Relaxed structures from a DFT study of Sr on Te's site in TeO2 (P41212)

They can include metastable forms and reference structures, such as a clean host or a free molecule. Learned potentials proposed many of the starting structures, and made any amorphous part.

A periodic cell (O32SrTe15, charge -2), relaxed in r2SCAN with forces of up to 0.21 eV/Å left:
48
Lattice="-9.6885 0 0 0 -9.6885 0 -4.8443 -4.8443 7.7035" pbc="T T T"
Te -9.52 -4.735 0.02
Te -4.687 -4.683 0.012
Sr -0.23 -0.223 0.005
O -8.109 -6.091 0.541
O -7.796 -1.299 0.462
O -2.949 -1.05 0.539
O -3.101 -5.885 0.621
O -4.187 -3.433 1.341
O -4.201 -8.333 1.36
O -8.955 -3.614 1.423
O -9.02 -8.456 1.722
Te -2.547 -7.115 1.936
Te -7.314 -2.324 1.905
Te -2.537 -2.271 1.928
Te -7.596 -7.293 1.96
O -6.068 -10.329 2.444
O -10.823 -5.579 2.41
O -6.05 -5.441 2.404
O -10.901 -10.41 2.465
O -8.481 -11.448 3.287
O -3.677 -11.419 3.329
O -3.616 -6.564 3.379
O -8.42 -6.513 3.501
Te -4.995 -4.907 3.836
Te -9.743 -9.858 3.875
Te -4.957 -9.803 3.858
Te -9.786 -4.951 3.859
O -11.377 -3.62 4.207
O -11.408 -8.502 4.341
O -6.581 -8.546 4.393
O -6.601 -3.666 4.422
O -5.547 -6.081 5.237
O -10.271 -10.94 5.287
O -5.482 -10.936 5.256
O -10.404 -6.019 5.29
Te -12.145 -12.441 5.731
Te -7.172 -12.167 5.783
Te -11.969 -7.406 5.759
Te -7.12 -7.376 5.772
O -13.347 -4.147 5.972
O -13.229 -9.038 6.312
O -8.482 -4.11 6.264
O -8.322 -9.006 6.357
O -10.79 -7.975 7.111
O -10.968 -12.977 7.159
O -5.925 -7.799 7.18
O -6.179 -12.641 7.253
Te -9.584 -14.356 7.688

A periodic cell (O32SrTe15), relaxed in r2SCAN with forces of up to 0.21 eV/Å left:
48
Lattice="-9.6885 0 0 0 -9.6885 0 -4.8443 -4.8443 7.7035" pbc="T T T"
Te -9.509 -4.76 0.042
Te -4.724 -4.681 0.124
O -7.826 -1.284 0.444
O -2.995 -1.041 0.532
O -8.095 -6.136 0.615
O -3.07 -5.82 0.654
O -4.26 -8.22 1.335
O -8.975 -3.615 1.44
O -4.187 -3.443 1.454
O -9.016 -8.559 1.846
Te -7.353 -2.301 1.895
Te -2.539 -2.265 1.91
Te -7.594 -7.358 1.989
Te -2.579 -7.028 1.987
O -10.882 -10.352 2.395
O -6.046 -10.355 2.429
O -10.766 -5.63 2.414
O -5.903 -5.349 2.462
O -8.502 -11.406 3.303
O -3.589 -11.346 3.363
O -8.353 -6.531 3.525
O -3.59 -6.296 3.468
Te -9.743 -9.809 3.781
Te -4.985 -9.795 3.864
Te -9.723 -4.977 3.856
Te -5.062 -5.039 4.054
O -11.291 -3.553 4.085
O -11.416 -8.457 4.334
O -6.675 -8.643 4.411
O -6.486 -3.703 4.433
O -10.439 -10.941 5.234
O -5.437 -10.962 5.264
O -5.612 -6.234 5.347
O -10.393 -5.985 5.299
O -3.948 -4.2 5.252
Te -11.93 -12.209 5.519
Te -7.07 -12.169 5.824
Te -7.253 -7.536 5.832
Te -11.936 -7.41 5.811
O -8.428 -4.063 6.282
O -13.168 -9.054 6.37
O -8.398 -9.13 6.384
O -11.079 -13.064 6.987
O -10.724 -7.938 7.155
O -6.025 -7.921 7.221
O -6.084 -12.622 7.301
Te -9.556 -14.312 7.684
Sr -5.113 -5.115 7.693

A periodic cell (O32SrTe15, charge -1, atomic moments summing to 0.8 μB), relaxed in r2SCAN with forces of up to 0.15 eV/Å left:
48
Lattice="-9.6885 0 0 0 -9.6885 0 -4.8443 -4.8443 7.7035" pbc="T T T"
Te -9.514 -4.753 0.033
Sr -0.235 -0.231 0.003
Te -4.694 -4.675 0.06
O -7.809 -1.306 0.446
O -2.976 -1.023 0.54
O -8.095 -6.095 0.572
O -3.076 -5.829 0.661
O -4.274 -8.242 1.32
O -8.966 -3.621 1.437
O -4.195 -3.414 1.374
O -8.959 -8.502 1.786
Te -7.336 -2.32 1.898
Te -2.532 -2.263 1.905
Te -7.568 -7.295 1.978
Te -2.556 -7.075 1.963
O -10.874 -10.379 2.41
O -6.061 -10.344 2.442
O -10.767 -5.636 2.394
O -5.957 -5.461 2.494
O -8.485 -11.448 3.305
O -3.628 -11.392 3.344
O -8.378 -6.504 3.52
O -3.56 -6.458 3.457
Te -9.763 -9.88 3.859
Te -4.968 -9.788 3.857
Te -9.755 -4.972 3.852
Te -4.96 -4.92 3.984
O -11.39 -3.624 4.099
O -11.412 -8.505 4.344
O -6.598 -8.551 4.391
O -6.523 -3.668 4.466
O -10.397 -11.016 5.228
O -5.469 -10.927 5.263
O -5.541 -6.107 5.319
O -10.402 -6.011 5.286
Te -12.105 -12.369 5.575
O -3.814 -4.171 5.62
Te -7.129 -12.155 5.822
Te -11.962 -7.419 5.78
Te -7.164 -7.423 5.795
O -13.21 -9.047 6.336
O -8.486 -4.063 6.27
O -8.35 -9.05 6.361
O -11.121 -13.101 7.038
O -10.762 -7.968 7.125
O -5.972 -7.834 7.201
O -6.143 -12.612 7.301
Te -9.589 -14.332 7.683

A periodic cell (O64SrTe31, charge -2), relaxed in r2SCAN:
96
Lattice="0 9.6885 -7.7035 9.6885 0 -7.7035 -9.6885 0 -7.7035" pbc="T T T"
O -1.222 8.931 -20.695
O 1.207 7.929 -19.78
Te -0.081 9.51 -19.314
O -1.745 5.985 -18.762
O -0.684 8.375 -17.891
O 4.134 8.399 -17.858
Te -2.248 7.141 -17.343
Te 2.525 7.059 -17.327
O -3.521 5.488 -16.805
O 1.279 5.454 -16.771
O -1.129 6.628 -15.926
O 3.688 6.564 -15.927
Te 0.117 4.929 -15.373
Te -4.681 5.008 -15.41
O 1.543 3.533 -14.87
O -7.846 8.355 -14.936
O 1.706 8.493 -14.881
O -3.061 8.568 -14.893
O 6.662 8.551 -14.891
O -3.098 3.757 -14.828
O 0.683 6.05 -13.963
O 5.495 6.136 -14.045
O -4.203 6.171 -14.02
O 0.625 1.182 -13.634
Te 2.069 2.351 -13.462
Te -2.536 2.543 -13.513
Te 7.076 7.341 -13.481
Te -7.336 7.351 -13.491
Te -2.545 7.446 -13.48
Te 2.255 7.392 -13.451
O 3.614 4.274 -13.056
O -1.185 4.094 -12.963
O -6.099 8.984 -12.989
O 3.583 9.008 -13.011
O -6.115 4.092 -12.924
O -1.311 9.003 -12.931
O -3.645 3.071 -12.07
O 5.958 3.084 -12.098
O -3.701 7.945 -12.059
O 5.981 7.91 -12.077
O 1.148 7.946 -12.042
O 1.263 3.188 -11.924
Te 4.65 4.731 -11.607
Te 9.52 4.693 -11.562
Te -4.996 9.52 -11.555
Te 4.671 9.592 -11.587
Te -4.956 4.646 -11.515
Te -0.097 4.67 -11.534
Te -0.177 9.61 -11.505
O -6.507 1.257 -11.2
O -1.744 1.142 -11.076
O 3.045 1.12 -11.059
O 3.071 6.038 -11.05
O -6.605 5.953 -11.023
O -1.781 5.976 -11.043
O 4.094 3.567 -10.202
O 4.095 8.499 -10.162
O -5.414 3.605 -10.07
O -0.68 3.576 -10.114
O 8.985 3.587 -10.13
O -0.756 8.464 -10.129
Te -7.34 2.072 -9.665
Te -2.298 2.255 -9.671
Te 2.552 2.282 -9.661
Te 7.349 2.353 -9.629
Te -2.35 7.074 -9.641
Te 2.543 7.15 -9.611
O 6.07 0.643 -9.174
O -3.645 0.683 -9.16
O 1.262 0.643 -9.103
O -3.56 5.498 -9.077
O 1.281 5.511 -9.076
O -6.165 1.536 -8.255
O 3.699 1.726 -8.256
O 3.753 6.588 -8.291
O -1.202 1.706 -8.237
O 8.349 1.843 -8.181
O -1.142 6.66 -8.23
Te -4.761 0.118 -7.746
Te 0.123 0.124 -7.707
Te 4.966 0.146 -7.742
Te -4.75 4.939 -7.706
Te 0.144 4.966 -7.676
Sr -0.286 9.403 -7.708
O -3.118 3.698 -7.19
O 1.728 3.705 -7.16
O -4.237 1.29 -6.357
O 0.64 1.27 -6.316
O 5.51 1.287 -6.345
O 0.64 6.074 -6.246
Te -2.627 2.526 -5.796
Te 2.282 2.554 -5.758
O -1.285 4.132 -5.261
O 1.126 3.049 -4.356
O -1.76 1.204 -3.337
O 1.17 0.632 -1.79

A periodic cell (O64SrTe31), relaxed in r2SCAN:
96
Lattice="0 9.6885 -7.7035 9.6885 0 -7.7035 -9.6885 0 -7.7035" pbc="T T T"
O -1.202 8.945 -20.682
O 1.215 7.95 -19.789
Te -0.053 9.529 -19.307
Te 4.665 9.547 -19.263
O -1.699 6.002 -18.756
O -0.648 8.397 -17.872
O 4.148 8.416 -17.857
Te -2.205 7.181 -17.355
Te 2.52 7.087 -17.294
O -3.485 5.484 -16.809
O 1.252 5.514 -16.77
O -1.187 1.868 -15.924
O -1.15 6.69 -15.887
O 3.621 6.612 -15.837
Te -4.643 4.985 -15.442
Sr 9.373 9.389 -15.383
Te 0.119 4.994 -15.339
Te 4.873 4.954 -15.286
O -7.851 8.381 -14.962
O 1.564 3.624 -14.875
O 1.729 8.582 -14.858
O 6.727 8.578 -14.875
O -3.062 3.764 -14.834
O -3.081 8.652 -14.84
O -4.159 6.173 -14.012
O 5.475 6.226 -14.036
O 0.677 6.14 -13.937
O 0.611 1.223 -13.649
Te 2.05 2.397 -13.494
Te -2.531 2.565 -13.481
Te 7.12 7.348 -13.486
Te -7.35 7.37 -13.513
Te -2.624 7.403 -13.522
Te 2.265 7.5 -13.439
O 3.702 4.325 -13.088
O 3.676 8.992 -13.056
O -1.182 4.112 -12.954
O -6.058 4.168 -12.987
O -6.083 8.989 -13.012
O -1.148 9.088 -12.944
O 5.997 3.105 -12.059
O 6.034 7.906 -12.056
O -3.658 7.975 -12.059
O -3.656 3.097 -12.048
O 1.298 3.264 -11.953
O 1.207 8.225 -11.977
Te 4.694 4.774 -11.595
Te 4.777 9.553 -11.619
Te -4.988 4.673 -11.538
Te -0.105 4.694 -11.519
Te -0.236 9.476 -11.376
O 3.038 1.129 -11.077
O -1.723 1.153 -11.05
O 3.073 6.051 -11.052
O -6.585 5.946 -10.97
O -1.872 5.881 -11.014
O 4.128 3.603 -10.206
O 9.057 3.6 -10.157
O 4.13 8.515 -10.191
O -5.589 3.525 -10.137
O -0.622 3.551 -10.107
O -0.821 8.326 -10.059
Te -7.174 2.268 -9.914
Te -2.257 2.292 -9.665
Te 2.586 2.317 -9.678
Te 7.48 2.36 -9.648
Te -2.482 6.954 -9.606
Te 2.582 7.153 -9.594
O -3.646 0.733 -9.171
O 6.195 0.655 -9.179
O -3.725 5.427 -9.094
O 1.258 5.577 -9.071
O 1.256 0.737 -9.038
O -6.332 1.434 -8.443
O 3.772 1.746 -8.315
O 3.794 6.588 -8.28
O -1.212 1.766 -8.174
O -1.278 6.546 -8.192
Te -4.771 0.158 -7.776
Te 5.038 0.175 -7.778
Te 0.12 0.206 -7.653
Te 0.139 4.965 -7.679
O 1.752 3.719 -7.196
O -3.13 3.814 -7.13
O 5.544 1.313 -6.362
O -4.322 1.422 -6.446
O 0.624 6.106 -6.264
O 0.664 1.309 -6.2
Te -2.649 2.563 -5.807
Te 2.316 2.553 -5.82
O -1.221 4.104 -5.267
O 1.284 3.12 -4.346
Te -0.135 4.735 -3.876
O 3.263 1.287 -3.63
O -1.606 1.18 -3.394
O 0.921 0.62 -2.483

A periodic cell (O32SrTe15), relaxed in r2SCAN with forces of up to 0.32 eV/Å left:
48
Lattice="-9.6885 0 0 0 -9.6885 0 -4.8443 -4.8443 7.7035" pbc="T T T"
Te -4.612 -4.765 0.022
Te -9.523 -4.723 0.03
Sr -0.315 -0.418 0.091
O -7.807 -1.312 0.382
O -8.227 -6.193 0.603
O -3.024 -6.032 0.558
O -2.961 -1.152 0.572
O -4.176 -8.403 1.45
O -8.947 -3.61 1.44
O -4.134 -3.571 1.415
Te -7.288 -2.314 1.837
O -9.104 -8.562 1.967
Te -7.625 -7.301 2.033
Te -2.542 -7.142 2.006
Te -2.577 -2.338 1.992
O -6.046 -10.289 2.312
O -6.067 -5.531 2.418
O -10.863 -10.44 2.476
O -10.914 -5.554 2.479
O -8.377 -11.384 3.287
O -3.694 -11.369 3.349
O -3.64 -6.601 3.409
O -8.471 -6.444 3.519
Te -4.977 -9.722 3.738
Te -9.678 -9.762 3.763
Te -9.841 -4.96 3.908
Te -5.044 -4.945 3.85
O -6.651 -3.626 4.243
O -11.37 -8.525 4.326
O -6.631 -8.47 4.295
O -11.622 -3.718 4.423
O -5.604 -10.837 5.117
O -10.288 -11.054 5.225
O -5.622 -6.051 5.284
O -10.376 -6.044 5.345
Te -7.095 -12.122 5.609
Te -11.869 -12.084 5.735
Te -11.925 -7.469 5.801
Te -7.147 -7.408 5.775
O -4.511 -13.265 6.118
O -13.148 -9.117 6.358
O -8.246 -9.108 6.371
O -8.281 -4.077 6.404
O -5.664 -12.727 6.845
O -10.706 -8.034 7.117
O -5.894 -7.827 7.144
O -10.954 -12.936 7.167
Te -9.513 -14.351 7.7

A periodic cell (O32SrTe15), relaxed in HSE06 with forces of up to 0.18 eV/Å left:
48
Lattice="-9.6885 0 0 0 -9.6885 0 -4.8443 -4.8443 7.7035" pbc="T T T"
Te -9.492 -4.756 0.048
Sr -0.26 -0.251 0
Te -4.715 -4.665 0.134
O -7.842 -1.294 0.452
O -2.992 -1.022 0.529
O -8.099 -6.132 0.609
O -3.086 -5.818 0.671
O -4.261 -8.223 1.332
O -8.961 -3.626 1.443
O -4.173 -3.41 1.423
O -9.004 -8.546 1.832
Te -7.368 -2.295 1.899
Te -2.556 -2.242 1.899
Te -7.605 -7.345 1.98
Te -2.599 -7.016 2.001
O -10.877 -10.35 2.398
O -6.053 -10.369 2.439
O -10.772 -5.65 2.425
O -5.856 -5.313 2.476
O -8.508 -11.392 3.297
O -3.583 -11.325 3.35
O -8.348 -6.52 3.507
O -3.598 -6.299 3.475
Te -9.749 -9.818 3.779
Te -4.998 -9.813 3.865
Te -9.732 -5.002 3.857
Te -5.06 -5.053 4.079
O -11.272 -3.553 4.094
O -11.41 -8.466 4.343
O -6.664 -8.649 4.417
O -6.484 -3.723 4.448
O -10.44 -10.939 5.224
O -3.941 -4.204 5.232
O -5.444 -10.971 5.259
O -10.4 -6.002 5.287
O -5.623 -6.242 5.355
Te -11.9 -12.212 5.51
Te -7.066 -12.183 5.816
Te -7.244 -7.565 5.839
Te -11.928 -7.428 5.808
O -8.443 -4.05 6.276
O -8.407 -9.134 6.384
O -13.182 -9.042 6.374
O -11.066 -13.051 6.979
O -10.737 -7.957 7.154
O -6.036 -7.933 7.226
O -6.102 -12.636 7.291
Te -9.547 -14.293 7.68

A periodic cell (O32SrTe15, charge -2), relaxed in HSE06 with forces of up to 0.23 eV/Å left:
48
Lattice="-9.6885 0 0 0 -9.6885 0 -4.8443 -4.8443 7.7035" pbc="T T T"
Te -9.505 -4.726 0.025
Te -4.674 -4.669 0.009
Sr -0.221 -0.212 0.004
O -8.12 -6.089 0.547
O -7.807 -1.303 0.46
O -2.954 -1.058 0.543
O -3.113 -5.89 0.62
O -4.172 -3.437 1.338
O -4.192 -8.341 1.358
O -8.947 -3.619 1.424
O -9.015 -8.447 1.716
Te -2.56 -7.108 1.929
Te -7.341 -2.306 1.899
Te -2.546 -2.259 1.932
Te -7.611 -7.281 1.962
O -6.071 -10.344 2.449
O -10.829 -5.591 2.417
O -6.038 -5.435 2.408
O -10.895 -10.419 2.462
O -8.481 -11.435 3.287
O -3.678 -11.404 3.322
O -3.615 -6.554 3.368
O -8.426 -6.501 3.49
Te -5.01 -4.92 3.839
Te -9.758 -9.871 3.874
Te -4.972 -9.818 3.859
Te -9.803 -4.965 3.86
O -11.365 -3.622 4.22
O -11.399 -8.496 4.347
O -6.567 -8.546 4.393
O -6.59 -3.663 4.421
O -5.558 -6.075 5.238
O -10.267 -10.923 5.286
O -5.498 -10.938 5.252
O -10.418 -6.021 5.286
Te -12.134 -12.455 5.731
Te -7.156 -12.193 5.79
Te -11.959 -7.42 5.764
Te -7.103 -7.392 5.766
O -13.333 -4.144 5.982
O -13.231 -9.028 6.321
O -8.485 -4.102 6.264
O -8.32 -8.994 6.359
O -10.788 -7.982 7.111
O -10.963 -12.986 7.155
O -5.928 -7.802 7.175
O -6.182 -12.652 7.252
Te -9.571 -14.338 7.683

A periodic cell (O32SrTe15, charge -1, net moment 1 μB), relaxed in HSE06 with forces of up to 0.12 eV/Å left:
48
Lattice="-9.6885 0 0 0 -9.6885 0 -4.8443 -4.8443 7.7035" pbc="T T T"
Te -9.49 -4.744 0.044
Sr -0.223 -0.215 0.012
Te -4.687 -4.657 0.069
O -7.826 -1.316 0.466
O -2.98 -1.012 0.537
O -8.098 -6.089 0.572
O -3.086 -5.827 0.663
O -4.272 -8.242 1.313
O -8.951 -3.627 1.445
O -4.185 -3.396 1.362
O -8.968 -8.488 1.757
Te -7.349 -2.314 1.911
Te -2.551 -2.245 1.895
Te -7.588 -7.292 1.967
Te -2.572 -7.055 1.968
O -10.88 -10.394 2.418
O -10.77 -5.652 2.4
O -6.065 -10.355 2.454
O -5.929 -5.412 2.493
O -8.489 -11.444 3.309
O -3.632 -11.383 3.334
O -8.383 -6.5 3.494
O -3.553 -6.437 3.457
Te -9.76 -4.998 3.848
Te -9.781 -9.899 3.86
Te -4.98 -9.806 3.861
Te -4.96 -4.93 4
O -11.374 -3.624 4.105
O -6.588 -8.563 4.398
O -11.409 -8.51 4.356
O -6.495 -3.668 4.483
O -10.406 -11.011 5.224
O -5.469 -10.931 5.265
O -5.551 -6.114 5.318
O -10.401 -6.026 5.273
Te -12.094 -12.39 5.561
O -3.799 -4.18 5.605
Te -7.113 -12.164 5.821
Te -7.153 -7.451 5.801
Te -11.948 -7.432 5.781
O -13.216 -9.026 6.346
O -8.493 -4.04 6.265
O -8.36 -9.045 6.361
O -11.127 -13.115 7.022
O -10.769 -7.979 7.13
O -5.981 -7.845 7.206
O -6.149 -12.624 7.295
Te -9.578 -14.311 7.674

A periodic cell (O32SrTe15), relaxed in DD-RSH-CAM with forces of up to 0.31 eV/Å left:
48
Lattice="-9.6885 0 0 0 -9.6885 0 -4.8443 -4.8443 7.7035" pbc="T T T"
Sr -0.271 -0.243 0.008
Te -9.475 -4.743 0.051
Te -4.692 -4.636 0.141
O -7.866 -1.304 0.467
O -2.978 -0.976 0.549
O -8.114 -6.104 0.623
O -3.1 -5.774 0.739
O -4.252 -8.2 1.306
O -4.149 -3.337 1.347
O -8.958 -3.627 1.433
O -8.99 -8.53 1.784
Te -7.405 -2.285 1.907
Te -2.577 -2.208 1.889
Te -7.632 -7.327 1.957
Te -2.617 -6.988 2.023
O -10.887 -10.335 2.406
O -6.095 -10.392 2.473
O -10.795 -5.667 2.459
O -5.799 -5.247 2.479
O -8.555 -11.378 3.264
O -3.599 -11.307 3.319
O -8.366 -6.51 3.465
O -3.619 -6.321 3.483
Te -9.767 -9.831 3.772
Te -5.026 -9.845 3.863
Te -9.747 -5.034 3.863
Te -5.054 -5.067 4.101
O -11.252 -3.581 4.123
O -6.647 -8.671 4.448
O -11.4 -8.505 4.378
O -6.473 -3.768 4.504
O -10.437 -10.959 5.181
O -5.457 -11.007 5.229
O -3.931 -4.217 5.218
O -5.641 -6.263 5.337
O -10.407 -6.042 5.262
Te -11.855 -12.226 5.506
Te -7.05 -12.212 5.811
Te -7.231 -7.596 5.844
Te -11.912 -7.453 5.809
O -8.431 -4.045 6.293
O -8.392 -9.13 6.406
O -13.174 -9.03 6.402
O -11.011 -13.032 6.96
O -10.73 -7.977 7.13
O -6.038 -7.939 7.216
O -6.105 -12.643 7.282
Te -9.52 -14.268 7.685

A periodic cell (O32SrTe15, charge -2), relaxed in DD-RSH-CAM with forces of up to 0.15 eV/Å left:
48
Lattice="-9.6885 0 0 0 -9.6885 0 -4.8443 -4.8443 7.7035" pbc="T T T"
Te -9.481 -4.706 0.029
Te -4.642 -4.637 0.007
Sr -0.215 -0.206 0.005
O -7.815 -1.319 0.486
O -8.137 -6.053 0.576
O -3.121 -5.874 0.638
O -2.946 -1.044 0.562
O -4.176 -8.324 1.326
O -4.149 -3.419 1.316
O -8.943 -3.605 1.411
O -9.035 -8.417 1.676
Te -2.584 -7.08 1.934
Te -7.357 -2.307 1.917
Te -2.558 -2.23 1.927
Te -7.66 -7.261 1.955
O -10.865 -5.595 2.442
O -6.042 -5.432 2.441
O -10.904 -10.423 2.474
O -6.102 -10.361 2.479
O -8.51 -11.42 3.259
O -3.689 -11.381 3.291
O -3.639 -6.551 3.348
O -8.463 -6.498 3.457
Te -5.02 -4.93 3.846
Te -9.766 -9.877 3.862
Te -4.996 -9.844 3.857
Te -9.833 -4.995 3.858
O -11.358 -3.652 4.253
O -6.54 -8.552 4.425
O -11.394 -8.512 4.365
O -6.575 -3.689 4.449
O -5.515 -10.965 5.222
O -5.565 -6.079 5.226
O -10.266 -10.918 5.253
O -10.426 -6.05 5.26
Te -12.114 -12.505 5.742
Te -7.158 -12.208 5.774
Te -11.933 -7.439 5.762
Te -7.079 -7.401 5.773
O -13.295 -4.17 6.026
O -8.471 -4.098 6.281
O -13.203 -9.018 6.357
O -8.294 -8.977 6.382
O -10.921 -12.997 7.128
O -10.76 -7.983 7.084
O -6.193 -12.659 7.224
O -5.91 -7.796 7.152
Te -9.554 -14.32 7.68

A periodic cell (O32SrTe15, charge -1, net moment 1 μB), relaxed in DD-RSH-CAM:
48
Lattice="-9.6885 0 0 0 -9.6885 0 -4.8443 -4.8443 7.7035" pbc="T T T"
Te -9.472 -4.726 0.044
Sr -0.223 -0.208 0.014
Te -4.655 -4.62 0.069
O -7.841 -1.32 0.483
O -8.108 -6.056 0.603
O -2.977 -0.984 0.555
O -3.097 -5.798 0.7
O -4.267 -8.216 1.279
O -4.163 -3.358 1.326
O -8.946 -3.619 1.43
O -8.967 -8.466 1.714
Te -7.378 -2.305 1.916
Te -2.568 -2.212 1.891
Te -7.622 -7.276 1.959
Te -2.593 -7.028 1.974
O -10.889 -10.392 2.425
O -10.795 -5.664 2.42
O -6.103 -10.374 2.487
O -5.916 -5.391 2.523
O -8.525 -11.435 3.28
O -3.646 -11.363 3.305
O -3.566 -6.431 3.449
O -8.412 -6.493 3.462
Te -9.784 -5.029 3.845
Te -9.803 -9.925 3.86
Te -5.007 -9.835 3.859
Te -4.954 -4.935 4.019
O -11.375 -3.657 4.119
O -6.559 -8.571 4.429
O -11.4 -8.541 4.383
O -6.467 -3.691 4.527
O -10.428 -11.04 5.187
O -5.481 -10.955 5.243
O -10.415 -6.057 5.243
O -5.543 -6.117 5.309
Te -12.085 -12.429 5.555
O -3.787 -4.202 5.611
Te -7.095 -12.186 5.821
Te -11.926 -7.46 5.783
Te -7.12 -7.46 5.802
O -8.482 -4.031 6.284
O -13.193 -9.018 6.379
O -8.33 -9.016 6.388
O -11.101 -13.135 6.984
O -10.746 -7.985 7.105
O -5.961 -7.842 7.189
O -6.15 -12.629 7.287
Te -9.559 -14.292 7.674
